According to GFN1-xTB (tight binding), Ga6NP5 [P3m1] (-1% biaxial strain in the (0001) plane) has a mean atomic volume of 20.7 Å3/atom. According to rev-vdW-DF2, SnS$_2$ [R$\bar{3}$m] ((10$\bar{1}$0)-plane biaxial strain: +0.5%) (remark: doubtful) has a m$_e$* of 0.44 m_0. According to r2SCAN, Mg3Y3Au2Cu [P-62m] (+2.4% biaxial strain in the (11-20) plane, other dimensions held) has a density of states within about 0.2 eV of the Fermi energy of 0.734 states/eV per atom and an average in-plane stress (tensile positive) of 3.511 GPa. According to r2SCAN, CaMgHg$_2$Zn$_3$S$_7$ [Cm] has a theoretical bandgap of 1.73 eV. According to r2SCAN+D3(BJ), C7F5N [Pc] has a theoretical minimum vertical band gap of 3.953 eV. According to r2SCAN, HfTaTi$_2$O$_8$ [C2/m] ((001)-plane biaxial strain: +4.5%) has a first-shell O bond distance (max.) of 2.114 Å and a perpendicular strain ε$_⊥$ along the (001) normal of -5.424 %. According to rVV10, C$_{20}$H$_{14}$N$_4$ [P$\bar{1}$] (under 3 GPa) has a directionally averaged hole effective mass (harmonic mean) of 1.570 m_0. At the PBEsol level, BaMg$_2$Au$_2$ [I4/mmm] shows an a of 4.430 Å, a cell parameter along the c axis of 12.46 Å, a density ρ of 7.877 g/cm^3 and an avg. NN distance r$_{NN}$ of 2.905 Å. According to r2SCAN, Li$_2$GeO$_3$ [Cmc2$_1$] (cell parameters taken from Li$_2$SiO$_3$) has a theoretical bandgap of 4.65 eV. Experiment gives unstrained Li2GeO3 (Cmc21) an optical gap of 6.0 eV. According to PBEsol, MgLaNi$_2$Ga$_2$ [P$\bar{3}$m1] has a mean atomic volume of 17.6 Å3/atom. At the HSE06 level, CaMnAsH [P4/nmm] shows a magnetization M of 0.68 μB/atom. At the BLYP+D3(BJ) level, cubic SrSnO3 [Pm-3m] shows a mean atomic volume of 14.0 Å3/atom. When SrSnO3 (Pnma) is measured, the volume is 13.13 Å³/atom (diffraction). According to WC, ordered SnCdSe$_{0.25}$S$_{0.25}$Te$_{1.5}$ [P$\bar{1}$] has a density of states within about 0.4 eV of the Fermi energy of 0.191 states/eV per atom. At the HSE06+D3(BJ) level, C7H6N4Se [P-1] (remark: doubtful: it includes the strain energy of another functional's geometry) shows an E$_{form}$ of 0.15 eV atom⁻¹. According to r2SCAN+SOC, ordered Hf$_{2.5}$Zr$_{0.5}$CP [Amm2] (biaxially strained by +3% in the (100) plane, cell otherwise fixed) has a density of states within about 0.2 eV of the Fermi energy of 0.373 states/eV per atom. At the LDA level, a sheet of Tl$_3$Ga$_3$Se$_4$Te$_2$ shows a theoretical bandgap of 0.44 eV. At the WC level, NaCl-type LuBi shows a density of states within about 0.2 eV of the Fermi energy of 0.152 states/eV per atom and an average Fermi velocity of 7.555 10⁵ m/s. At the PBEsol level, La4AsP2Se [P2/m] shows a frequency of the lowest Γ-point optical mode (negative values denote imaginary frequencies) of 84.25 cm^-1. According to HSE06, Hf$_4$C$_3$N [Cmmm] (remark: doubtful: it includes the strain energy of another functional's geometry) has an E$_{form}$ of -1.37 eV atom⁻¹. At the PBEsol level, Ba$_6$Tc$_2$N$_6$O [R$\bar{3}$] shows a theoretical bandgap of 0.00 eV. According to r2SCAN-L, VS$_2$ [Fmm2] has a density of states within about 0.2 eV of the Fermi energy of 0.325 states/eV per atom, an average Fermi velocity of 1.482 10⁵ m/s, a spin polarization ratio near the Fermi energy of -68.37 % and a max. atomic spin moment m$_s$ of 0.920 Bohr magnetons. According to MACE-MPA-0 (machine-learned potential), CaYCo$_2$Si [Imm2] (cell parameters taken from CaYCo$_2$Ga) has a Hill shear modulus of 31.87 GPa, a VRH Young's modulus of 81.67 GPa, a Voigt-Reuss-Hill Poisson ratio ν$_{VRH}$ of 0.281, an aggregate compressional wave velocity V$_P$ of 4.635 km/s, a polycrystalline shear wave velocity of 2.557 km/s and a θ$_D$^el of 319.4 K. According to GW (G0W0 from r2SCAN), Sc$_3$Al$_2$Ga$_2$N$_7$ [R3m] has a theoretical bandgap of 2.29 eV. At the r2SCAN level, Cs$_4$RbCuSb$_2$ [R$\bar{3}$m] (+1% uniaxial deformation along [1$\bar{1}$00]) shows a mean atomic volume of 44.4 Å3/atom.